According to PBE0@PBE, yttrium orthoaluminate (YAlO3) in C2/m, No. 12 has a computed direct band gap of 6.528 eV.
According to PBE+U, SrEu2Cd8Sn3 in Pnnm has an atomic volume of 27.3 Å3/atom.
At the rigid-ion Morse (force field) level, Mg2ZnO3 in P-3m1 (-1% biaxial strain in the (11-20) plane) shows an atomic volume of 9.2 Å3/atom.
According to PBE, SrI2 in Pnma (+1.5% uniaxial strain along [100]) has a longest center-to-vertex distance in the Sr coordination polyhedron of 3.559 Å and an average Poisson strain of -0.392 %.
According to PBEsol, Al4GaN5 in R3m (-0.8% biaxial strain in the (0001) plane) has a computed direct band gap of 3.187 eV.
At the PBEsol level, β-quartz germanium dioxide in P6222, No. 180 (remark: without LO-TO splitting) shows an ω_max(Γ) of 1005 cm^-1. As measured, GeO2 (rutile-type, P42/mnm) has a highest zone-centre phonon of 873 cm⁻¹ (300 K, micro-Raman spectroscopy).
According to PBEsol, Mg2TiGeO6 in R3 (+0.5% biaxial strain in the (0001) plane) has an atomic volume of 10.1 Å3/atom.
According to PBEsol, cubic perovskite NbO3Sr has an atomic volume of 13.0 Å3/atom. In experiments on NbO3Sr (Pnma), the volume is 13.07 Å³/atom (diffraction).
According to PBEsol, C2PbSi2Sn in P3m1, No. 156 has a ρ of 6.807 g/cc, a mean NN distance of 2.107 Å, a lattice constant a of 3.139 Å, a lattice constant c of 11.61 Å and a mean first-shell distance at the Pb site of 2.789 Å.
At the PBE level, ordered Si0.5Sn0.5 in Fmmm, No. 69 shows an atomic volume of 29.2 Å3/atom.
According to r2SCAN+rVV10, cadmium telluride (CdTe) in P63/mmc, No. 194 (remark: doubtful: it includes the strain energy of another functional's geometry) has a formation enthalpy of -0.36 eV/atom. Experiment gives CdTe (ZnS type, F-43m) a formation enthalpy of -0.5275 eV/atom (298 K).
According to PBE, T-phase bismuth ferrite has a computed energy gap of 0.78 eV.
At the LDA level, InSe2Tl in I4/mcm, No. 140 shows a ρ of 8.011 g/cc, a mean NN distance of 2.856 Å, a lattice constant a of 7.558 Å, a lattice constant c of 6.925 Å and an avg. NN distance at the Tl site (4 neighbors) of 2.730 Å. In the lab, it shows a density of 7.18 g/cm³ (tetragonal, single crystal, 293 K) and a = 8.064, c = 6.833 Å (diffraction).
According to PBE, Pd4Ni3 in R-3m (no spin) (remark: doubtful) has a mean density of states in a window of roughly ±0.4 eV centred on E_F of 1.879 states/eV per atom.
At the SevenNet-l3i5 (machine-learned potential) level, As2Au2Sr in P4/nmm, No. 129 shows an atomic volume of 22.9 Å3/atom.
According to PBEsol, SrPbTi2O6 in P4/mmm (+0.75% biaxial strain in the (001) plane) has an energy relative to the unstrained structure of 1.531 meV atom⁻¹ and a mean biaxial stress (tension positive) of 2.653 GPa.